Computed values

HSE06 gives Cu₃N in Pm-3m, cubic (+1.5% uniaxial deformation along [111]) (remark: without LO-TO splitting) a highest zone-center phonon frequency of 664 cm-1. When Cu3N (cubic anti-ReO3, Pm-3m) is measured, the highest zone-centre phonon is 629.1 cm⁻¹ (film, FTIR reflectivity and transmissivity).
r²SCAN gives SrSn₂Te₃ in P-3m1, trigonal a lattice constant a of 4.594 Å, a lattice constant c of 11.33 Å, a density of 5.678 g/cm³ and a mean distance to the nearest neighbour of 3.236 Å.
r²SCAN gives wolframite-type InTaO₄ ((001) plane strained biaxially by +0.5%) (remark: without LO-TO splitting) a highest zone-center phonon frequency of 814 cm-1. Experiment gives unstrained InTaO4 (P2/c) a highest zone-centre phonon of 829 cm⁻¹ (powder, Raman scattering).
r²SCAN gives MgSnO₃ in Cmcm, orthorhombic a density of 5.865 g/cm³, a mean distance to the nearest neighbour of 2.062 Å, a lattice constant a of 2.997 Å, a lattice constant b of 9.772 Å, a lattice constant c of 7.386 Å and a mean distance from the Sn site to its 6 nearest neighbours of 2.075 Å.